Simulation summary

We ran DD-RSH-CAM on Sb₄TeSe₃Cl₄ (space group P3m1) (-0.8% biaxial strain in the (0001) plane) and found that its calculated smallest valence-to-conduction band gap at the same k-point is 1.849 eV.

We ran HSE06 on CaGaAsO (space group P6₃mc) (+1.5% shear strain between [0001] and [1-100]) and found that its calculated Eg is 2.4 eV.

We ran CHGNet 0.3.0 (machine-learned potential) on ordered Mg₀.₄Cd₀.₆S (space group I4̄m2) (on the lattice of Mg2Cd3Se5) and found that its GH is 12.82 GPa, its aggregate Young's modulus Y (VRH) is 33.75 GPa, its elastic stiffness constant C11 is 49.45 GPa, its elastic stiffness constant C12 is 17.72 GPa, its elastic stiffness constant C13 is 24.67 GPa and its elastic stiffness constant C33 is 42.43 GPa.

When C₁₈H₄Cl₄N₄S₄ (space group P1̄) is calculated with HSE06+D3, the V/N is 14 A^3/atom. Experimentally, it has a volume of 13.47 Å³/atom (93 K, diffraction).

When alpha-mercury sulfide is calculated with SCAN0, the calculated Eg is 3.4 eV. Measurements on it find a band gap of 2.0 eV.

When VAlO₃ (space group P6₃/mmc) is calculated with r2SCAN+rVV10, the magnetic moment per atom is 0.4 μ_B/atom.

We ran LDA on C₄Br₄S₃ (space group P1̄) (remark: doubtful) and found that its mh* (harmonic average over directions) is 2.738 m_0.

When Mo₂Co (space group I4/mcm) (-2.25% uniaxial strain along [110]) is calculated with HSE06, the D(E) averaged from about 0.2 eV below to about 0.2 eV above EF is 0.728 states/eV per atom.

When Sr2IrO4 (space group P4/mmm) is calculated with PBEsol, the calculated Eg is 0.3 eV. In the lab, Sr2IrO4 (layered perovskite, K2NiF4 type, I41/acd) shows a band gap of 0.7 eV (77 K, scanning tunnelling spectroscopy).

We ran optB88-vdW on C₂H₈ClN₅O (space group P1̄) (at 2 GPa) and found that its calculated Eg is 4.3 eV.

We ran MGGAC on Ag4Au5Zn (space group P2/m) (-0.5% uniaxial strain along [100]) and found that its D(E) averaged from about 0.2 eV below to about 0.2 eV above EF is 0.265 states/eV per atom.

When Sr₂GaTe₄ (space group P2₁/m) is calculated with r2SCAN, the mass density is 5.241 g/cc, the avg. NN distance rNN is 2.837 angstrom, the lattice constant a is 8.033 angstrom, the cell length b is 6.651 angstrom, the c lattice constant is 9.365 angstrom and the β (conventional cell) is 107.0 degrees.

We ran r2SCAN on Pt₂Cu₃Al₅ (space group P4/mmm) (+2.4% uniaxial strain along [110]) and found that its lattice constant a is 3.118 angstrom, its c lattice constant is 14.10 angstrom, its mass density is 8.675 g/cc, its avg. NN distance rNN is 2.577 angstrom, its minimum distance from Al to its nearest neighbors is 2.558 angstrom and its maximum distance from Al to its first-shell neighbors is 3.118 angstrom.

We ran HSE06 on CsRb₂MnO₄ (space group I4̄2m) and found that its ΔEf is -1.5 eV/atom.

We ran PBEsol on Ti3Co5 (space group P4/mmm) and found that its V/N is 12 A^3/atom.

When LaGaH₄F₂ (space group I4/mmm) is calculated with r2SCAN, the V/N is 17 A^3/atom.